Computed values

HSE06 run on NaBa₅(BO₃)₃Te [I4/mcm, #140] finished: calculated minimum direct band gap = 2.00 eV, calculated E_g (with SOC) = 1.98 eV, mass per unit volume = 4.87 g/cm3, energy above the convex hull of competing phases = 47 meV/atom
HSE06 run on Zr₂N₂Te [P4₂/nmc, #137] finished: calculated minimum direct band gap = 1.60 eV, calculated E_g (with SOC) = 1.39 eV
HSE06 run on ZnMoN₂ [P6₃/mmc, #194] finished: calculated minimum direct band gap = 2.37 eV
r2SCAN run on Zr₃O₃N₂ [P1̄, #2] finished: calculated minimum direct band gap = 3.36 eV
HSE06 run on cubic KBiO₃ [Pn3̄, #201] finished: calculated minimum direct band gap = 2.18 eV, calculated E_g (with SOC) = 2.15 eV [lab value: KBiO3 (phase not stated): band gap = 2.04 eV]
r²SCAN+U run on ScMoO₄ [Pbcn, #60] finished: calculated minimum direct band gap = 1.22 eV
HSE06 run on AgAlSi2O6 [C2/c] finished: calculated minimum direct band gap = 4.91 eV, calculated E_g (with SOC) = 4.82 eV, mass per unit volume = 4.54 g/cm3, energy above the convex hull of competing phases = 60 meV/atom
HSE06 run on Ba2SrVO4N [P21/c] finished: calculated minimum direct band gap = 3.98 eV
HSE06+D3 run on Cu₃SbSe₃ [Pnma, #62] finished: calculated minimum direct band gap = 1.67 eV, calculated E_g (with SOC) = 1.32 eV, mass per unit volume = 6.65 g/cm3, energy above the convex hull of competing phases = 5 meV/atom [lab value: optical gap = 0.95 eV (roughly, from a Tauc plot for an indirect gap, at room temperature, by optical absorption, on a powder)]
r2SCAN run on GaSn3I5Cl4 [P-3] finished: calculated minimum direct band gap = 2.40 eV, calculated E_g (with SOC) = 2.20 eV
r2SCAN run on HgInGaSe₂S₂ [C2, #5] finished: calculated minimum direct band gap = 1.41 eV
HSE06+D3 run on W₄Mo₅Se₂₀S₁₀ [C2, #5] finished: calculated minimum direct band gap = 2.12 eV, calculated E_g (with SOC) = 1.77 eV, mass per unit volume = 6.12 g/cm3, energy above the convex hull of competing phases = 50 meV/atom